Simulation summary

Task: estimate the r2SCAN meta-GGA result for MnMgF$_{4}$ (C2/c, no. 15).
Answer: computed electronic band gap 3.41 eV

Task: estimate the r2SCAN meta-GGA result for the (11$\bar{2}$0) surface of AlB$_{3}$As$_{4}$ (R3m, no. 160) (7.0 Å thick).
Answer: avg. NN distance r$_{NN}$ 2.082 Å, geometric slab thickness excluding atomic radii 6.592 Å and minimum interatomic distance 1.996 Å

Q: What does r2SCAN-L give for TiVMo2Pd2 (Imma)?
A: The density of states within about 0.4 eV of the Fermi energy is 0.710 states/eV per atom and the mixing enthalpy with respect to P4/nmm VMoPd and P4/nmm TiMoPd is -9.062 meV atom⁻¹.

Q: What does DFT (PBEsol) give for a neutral vacancy on the nickel sublattice (V$_{\mathrm{Ni}}$) (site 1 of 5) in Ni$_{10}$ScLa (Pmmm, no. 47) (24-site supercell)?
A: The density of states within about 0.4 eV of the Fermi energy is 1.244 states/eV per atom, the spin polarization P close to the Fermi level is -25.12 %, the M$_{tot}$ per cell is 4.81 Bohr magnetons and the max. atomic spin moment m$_{s}$ is 0.360 Bohr magnetons.

Q: What does r2SCAN meta-GGA give for ZrCaF$_{6}$ (Cmme, no. 67)?
A: The cell parameter a is 7.502 Å, the b lattice parameter is 10.55 Å and the cell parameter along the c axis is 5.173 Å.

Task: estimate the DFT (PBEsol) result for Ir$_{2}$Ti (Cmmm, no. 65) (remark: without LO-TO splitting).
Answer: highest Γ-point phonon frequency 311 cm^-1

Q: What does DFT (PBEsol) give for the (001) surface of WZn$_{2}$O$_{4}$ (C2/c, no. 15) (6.5 Å thick) (remark: doubtful: the cells may differ in a second way, such as a distortion that only some of them made, so their differences needn't come from the stated change)?
A: The surface energy γ is 0.81 J m⁻².

Task: estimate the HISS+SOC result for Ga$_{2}$InBaGe (C2, no. 5).
Answer: computed electronic band gap 0.00 eV

Task: estimate the MACE-MPA-0 (machine-learned potential) result for the (001) surface of Ag$_{6}$Pd$_{2}$Mg (C2/m, no. 12) (6.0 Å thick).
Answer: surface energy γ 0.91 J m⁻²

Task: estimate the HSE06 hybrid DFT result for the (100) surface of Cd$_{5}$STe$_{4}$ (I$\bar{4}$m2, no. 119) (9.0 Å thick).
Answer: electron affinity (EA) 3.77 eV

Task: estimate the HSE06 hybrid DFT result for a neutral vacancy on the titanium sublattice (V$_{\mathrm{Ti}}$) (site 3 of 3) in Al$_{9}$Mo$_{3}$Ti$_{4}$ (P4/mmm, no. 123) (vs. pure elements, 32 atoms/cell) (remark: doubtful: it includes the strain energy of another functional's geometry).
Answer: ΔE$_{f}$ 1.58 eV

Q: What does HSE06 hybrid DFT give for a (001)-oriented film of In$_{2}$Mg$_{2}$Ca$_{3}$ (≈10-Å-thick layer with the outermost Ca substituted by Li, indices in the ordered crystal's lattice basis)?
A: The computed electronic band gap is 0.00 eV.

Q: What does HSE06 hybrid DFT give for SnMg$_{4}$Te$_{2}$Se$_{3}$ (Cm, no. 8)?
A: The atomic volume is 30.4 Å3/atom.

Q: What does r2SCAN meta-GGA give for substitutional vanadium on the silicon site in B20 NiSi (on 1 of 16 sublattice sites)?
A: The cell parameter a is 4.479 Å, the mean dopant-site bond length (CN = 7) is 2.582 Å and the change in average atomic volume is 0.906 %.

Task: estimate the DFT (PBEsol) result for the (100) surface of NiYSiN (P4/nmm, no. 129) (9.0 Å thick).
Answer: vacuum work function 3.63 eV

Task: estimate the GW (G0W0@r2SCAN) result for neutral aluminum on the gallium site (Al$_{\mathrm{Ga}}$) (site 3 of 6) in AlGa$_{3}$As$_{4}$ (P3m1, no. 156) (48-site supercell).
Answer: computed width of the largest electronic gap close to E$_{F}$ 1.645 eV and computed occupied-unoccupied gap 1.645 eV
Experiment gives Ga0.75Al0.25As (alloy, F-43m) a band gap of 1.81 eV (film, 300 K, direct, reflectivity).

Task: estimate the CAM-B3LYP result for a neutral Pb vacancy in K2PbZrSe4 (P2/m) (32-atom cell) (remark: doubtful).
Answer: computed width of the largest electronic gap close to E$_{F}$ 3.021 eV and computed occupied-unoccupied gap 3.021 eV

Q: What does r2SCAN meta-GGA give for a neutral gallium self-interstitial (Ga$_{\mathrm{i}}$) in Al$_{4}$Ga$_{3}$P$_{2}$As$_{5}$ (R3m, no. 160) (vs. pure elements, 56 atoms/cell) (remark: doubtful)?
A: The ΔE$_{f}$ is 3.46 eV.

Q: What does HSE12+SOC give for the (010) surface of CdCa$_{2}$Sb$_{2}$ (Cmc2$_{1}$, no. 36) (8.6 Å thick)?
A: The valence band maximum below the vacuum level is 3.46 eV.

Q: What does DFT (PBEsol) give for Al$_{2}$PSb (Pmc2$_{1}$, no. 26)?
A: The computed width of the largest electronic gap close to E$_{F}$ is 0.755 eV and the computed occupied-unoccupied gap is 0.755 eV.

Q: What does r2SCAN+rVV10 give for a neutral Ti vacancy (site 1 of 2) in HfTi2O6 (Cm) (36-atom cell, from the pure elements)?
A: The ΔE$_{f}$ is 15.93 eV.

Task: estimate the r2SCAN+rVV10 result for a neutral Cu vacancy in IrCuIn4 (P4/mmm) (24-atom cell, from the pure elements).
Answer: ΔE$_{f}$ 0.39 eV

Q: What does GW (G0W0@r2SCAN) give for As substituting for Mo in alpha-MoO3 (Pnma) (25% As)?
A: The computed width of the largest electronic gap close to E$_{F}$ is 1.509 eV and the computed occupied-unoccupied gap is 1.509 eV.
In experiments on undoped MoO3 (Pnma), the band gap is 2.8 eV (powder, diffuse reflectance).

Q: What does r2SCAN+SOC give for neutral rhodium on the yttrium site (Rh$_{\mathrm{Y}}$) (next to 3 Mg, 12 Rh and 1 Y) in Rh$_{8}$Y$_{3}$Mg (Cm, no. 8) (vs. pure elements, 36 atoms/cell) (remark: doubtful: it includes the strain energy of another functional's geometry)?
A: The ΔE$_{f}$ is 3.15 eV.